compound  symmetry  case  measured  functional  result
AgScSeTe  R3m  -  -  DFT (PBEsol)  formation energy from the elements -0.80 eV/atom
V2SnO6  C2/c  -  -  MACE-MPA-0 (machine-learned potential)  G_VRH 34.59 GPa; E_Hill 90.85 GPa; ν (Hill average) 0.313; isotropic aggregate V_P 5.093 km/s; isotropic aggregate V_S 2.655 km/s; Debye temperature from elastic constants 387.4 K
Sr2ZrPbO6  P2_1/c  -  -  DFT (PBEsol)  formation energy from the elements -2.61 eV/atom
Sr3Ca3Si10  C2  -  -  DFT (r2SCAN)  calculated bandgap energy 0.00 eV
Pt6InSb  P4/mmm  on the lattice of Ni6InSb  -  HSE12s  calculated bandgap energy 0.00 eV
C20Br14N4  P-1  at 3 GPa  -  HSE06+D3  V/N 16.9 A^3/atom
Fe3Co3Cu4  P3m1  -  -  DFT (r2SCAN)  V/N 11.4 A^3/atom
VPd3  Fmmm  -1% biaxial strain in the (001) plane  unstrained VPd3 (I4/mmm): volume 14.34 Å³/atom (diffraction)  DFT (PBEsol)  V/N 13.9 A^3/atom